| Formula | Symmetry | System | measured | Method | Result |
|---|---|---|---|---|---|
| ScAl2 | P63/mmc | (10-10) surface, 13.8 Å film | - | hybrid DFT (HSE06) | work function 3.64 eV |
| V₂Bi | I4/mmm, no. 139 | - | - | optPBE-vdW | density of states within about 0.4 eV of the Fermi level 0.793 states/eV per atom |
| ZnSnO₃ | Pnc2, no. 30 | neutral vacancy on the O sublattice (site 2 of 4), periodic cell with 40 atoms | undoped ZnSnO3 (R-3): optical gap 3.7 eV (at an unstated temperature, by optical absorption) | GW (G₀W₀@PBEsol) | calculated widest gap near the Fermi level 2.435 eV; calculated gap between filled and empty levels 2.435 eV |
| In₇P₂Sb₅ | Cm, no. 8 | neutral vacancy on the In sublattice (site 7 of 7), periodic cell with 42 atoms | - | TM | calculated gap between filled and empty levels 0.000 eV |
| Ti5Pd3 | P4/mmm | (110) surface, 6.1 Å film | - | DFT (PBEsol) | work function 4.06 eV |
| Cd₄Mg₃ZnO₈ | P1, no. 1 | - | - | DFT (r2SCAN) | energy of formation -1.87 eV/atom |
| Nb₃Ge₂ | P4/mbm, no. 127 | neutral Ge-on-Nb antisite defect (6-fold site), periodic cell with 30 atoms | - | DFT (PBEsol) | density of states within about 0.4 eV of the Fermi level 0.526 states/eV per atom |
| Al₂Si₂O₇ | P2₁/c, no. 14 | neutral vacancy on the O sublattice (site 3 of 4), periodic cell with 44 atoms | - | hybrid DFT (HSE06) | calculated widest gap near the Fermi level 6.270 eV; calculated gap between filled and empty levels 6.270 eV |